VAsO4 in P21212, orthorhombic by r2SCAN+U → net spin moment 0.00 μB per atom
GdScWO6 in P21, monoclinic by r2SCAN+U → volume per atom 12.8 Å3/atom
BiGaO3 in Cm, monoclinic by r2SCAN+rVV10 → minimum optical phonon frequency at q = 0 81 cm^-1, frequency of the highest optical mode at q = 0 neglecting LO–TO splitting 655 cm^-1
Be2AlF7 in R-3m by r2SCAN meta-GGA → formation enthalpy -3.63 eV/atom
La4Sc3O10 in I4/mmm by DFT (PBE) → volume per atom 14.2 Å3/atom
MgCoH3 in R-3c by HSE06 hybrid DFT → HSE06 band gap 3.53 eV
Ru3Sn4As3 in Im-3m, cubic by r2SCAN meta-GGA → net spin moment 0.00 μB per atom
BaAg2SnS4 in I222, orthorhombic by HSE06 hybrid DFT → net spin moment 0.00 μB per atom
NiAsSe in P213 by a Pourbaix diagram (r2SCAN, with tabulated energies of ions and oxides) → mole fraction of constituent elements other than O and H leached or evolved as gas at 0 V, pH 0 67 %, Pilling–Bedworth ratio for the O-containing solids formed at pH 0 and 0 V 0.0, aqueous decomposition free energy ΔG_pbx at 0 V and pH 0 0.28 eV/atom
ilmenite-type zinc metatitanate by r2SCAN meta-GGA → weight gain in the first step of silicon uptake 4.4 %
Li2Ni3Al2O8 in P1, triclinic by r2SCAN+U → mass density 4.63 g/cm3, N(EF) 0.076 per eV per atom
yttrium oxide hydroxide in Pmn21, orthorhombic by r2SCAN+rVV10 → theoretical Eg^dir 5.57 eV
NaSiBO4 in Pca21, orthorhombic by a learned potential, harmonic, on a structure that the potential relaxed and DFT didn't → lowest Γ-point optical phonon frequency from a machine-learned potential (negative if imaginary) 68 cm^-1, MLIP highest zone-center phonon frequency without the non-analytical correction 1196 cm^-1, MLIP-predicted frequency of the softest cell-doubling mode (negative for an unstable mode) 53 cm^-1, most negative phonon frequency (MLIP, 0 if no imaginary modes) 0 cm^-1, maximum phonon frequency (machine-learning potential) 1233 cm^-1, mean phonon frequency ⟨ω⟩ (MLIP) 559 cm^-1
FeRh3N in P4/mmm by DFT (PBE) → net spin moment 0.00 μB per atom
ReBr2Cl2 in Fdd2, orthorhombic by r2SCAN+rVV10 → max. atomic moment 1.53 Bohr magnetons, magnetisation μ0M 0.00 T, FM stabilisation energy against the most favourable competing order -48 meV per magnetic atom
K4IrO3Te in P42/mmc, tetragonal by r2SCAN meta-GGA → volume per atom 32.3 Å3/atom
Mn5Fe2S8 in Pm by r2SCAN meta-GGA → mass density 3.31 g/cm3, energy relative to the most stable decomposition products 28 meV per atom, atomization energy per atom 4.18 eV/atom
DyOsB2 in Pnma by DFT (PBE) → incompressibility 209 GPa
Ni7V2O11 in P-1, triclinic by r2SCAN+U → max. atomic moment 1.67 Bohr magnetons, magnetisation μ0M 0.00 T, FM stabilisation energy against the most favourable competing order -61 meV per magnetic atom
Ca3Mn4Sc2O11 in Cm, monoclinic, element: Mn by PBEsol+U+V (U and V by linear response) → largest atomic magnetic moment from PBEsol+U+V 4.17 Bohr magnetons
HfMnSi in P-62m, hexagonal by r2SCAN meta-GGA → FM stabilisation energy against the most favourable competing order 81 meV per magnetic atom
VCo3 in Fm-3m, cubic by r2SCAN meta-GGA → formation enthalpy -0.01 eV/atom
Fe2(TeO3)3 in P63/m by r2SCAN+U → mass density 4.92 g/cm3, energy relative to the most stable decomposition products 20 meV per atom
HgCd2I6 in Cc, monoclinic by DFT (PBE) → theoretical VBM–CBM gap 2.37 eV
1T-lithium titanium disulfide in P-3m1, trigonal, spin-paired calculation by r2SCAN meta-GGA → volume per atom 15.9 Å3/atom; vs experiment: LiTiS2 (P-3m1): volume = 16.03 Å³/atom (diffraction)
CaCl2-type platinic oxide, spin-paired calculation by r2SCAN meta-GGA → volume per atom 10.7 Å3/atom
Rb2IrO4 in I4/mmm, tetragonal by r2SCAN meta-GGA → volume per atom 15.7 Å3/atom
HgCoSe2 in I-42d, tetragonal by r2SCAN meta-GGA → net spin moment 0.00 μB per atom
SrCa2Mn2O7 in I4/mmm, tetragonal by r2SCAN meta-GGA → net spin moment 0.00 μB per atom
calcite lutetium orthoborate in R-3c, rhombohedral by r2SCAN+rVV10 → formation enthalpy -3.37 eV/atom
Tl2CO3 in C2/m by HSE06 hybrid DFT → theoretical VBM–CBM gap 3.60 eV
LiBaI3 in Cmcm by HSE06 hybrid DFT → theoretical Eg^dir 4.40 eV